Calculated properties

compound  space group  case  method  mean atomic volume [Å^3/atom]  measured
ZnPbGeO4  Pmc21  -  LDA  12.5  -
Sc4PSe3  Pm-3m  +1% isotropic strain within the (111) plane  TM  19.8  -
MgAgScTe3  Cm  -  vdW-DF  36.0  -
Sr2CuO3 (distrontium cuprate)  Immm  +2% isotropic strain within the (010) plane  LDA  14.2  unstrained Sr2CuO3 (Immm): volume 14.54 Å³/atom (diffraction)
HfCoGe2  P4/nmm  +4.5% isotropic strain within the (110) plane  r2SCAN+rVV10  16.5  -
Sn7S2Se2Te3  C2/m  -  PBEsol  27.5  -
RaAlO6I  P312  -  LDA  14.5  -
InAlAsBi  P2221  -  LC-ωPBE+SOC  28.2  -
ordered In0.2Ga0.6Al0.2Sb  R3m  +1% isotropic strain within the (0001) plane  HISS  30.1  -
GdCuOSe  P4/nmm  +0.75% [100] uniaxial strain  PBEsol  16.1  -
HfPtPdCu  I-4m2  +0.8% biaxial strain in the (001) plane  MACE-MPA-0 (machine-learned potential)  15.8  -
MgZnGeSe2S2  C2  -  SevenNet-l3i5 (machine-learned potential)  24.1  -
BeZn3S4  R3m  +2.4% [1-100] uniaxial strain  r²SCAN  18.5  -
ZnGa2Se3S  Cm  -  PET-OMat-S+D3(BJ) (machine-learned potential)  22.8  -
InBiO4  Cmmm  -1.5% isotropic strain within the (001) plane  r²SCAN  13.1  -
TaTi3  I4/mmm  -  TM  17.4  -
Ta4CoSi  I422  +1.6% [110] uniaxial strain  PET-OMat-S (machine-learned potential)  16.0  -
zinc blende mercury selenide  -  +2% isotropic strain within the (110) plane  SCAN  29.7  unstrained HgSe (F-43m): volume 28.15 Å³/atom (diffraction)
ordered Ba2Si0.5Ge0.5O4  Pmn21  P = 4 GPa  r²SCAN  15.7  -
PdAg3N  Pm-3m  -  r²SCAN  15.3  -
Ta3Nb3CN2  P3m1  -  HSE12+SOC  13.5  -
ordered Sc0.75In0.25N  Cmmm  -  r2SCAN+rVV10  11.7  -
Ta4WCr  P4/mmm  -  HSE06  16.6  -
MgAg5  P-62m  -  HSEsol  17.1  -
hexagonal germanium selenide  -  -  optPBE-vdW  25.7  GeSe (Pnma): volume 22.91 Å³/atom (diffraction)
CSi5  Imm2  -  SCAN+rVV10  16.2  -
delta-hafnium nitride  -  -1% isotropic strain within the (111) plane  PBEsol  11.3  unstrained HfN (Fm-3m): volume 11.53 Å³/atom (diffraction)
Fr2PdPtO4  Amm2  -  HSE06  26.0  -
Nd3SrN  Pm-3m  -  PET-OMat-S (machine-learned potential)  28.9  -
Sn4Ge7Si  P3m1  -2% isotropic strain within the (0001) plane  PBEsol  25.5  -
PbSn2ZnS4  Cm  -1.5% biaxial strain in the (100) plane  PET-MAD-S 1.6 (machine-learned potential)  25.4  -
ordered Ga1.5Al0.5O3  R-3  -  r2SCAN+D3(BJ)-ATM  9.6  -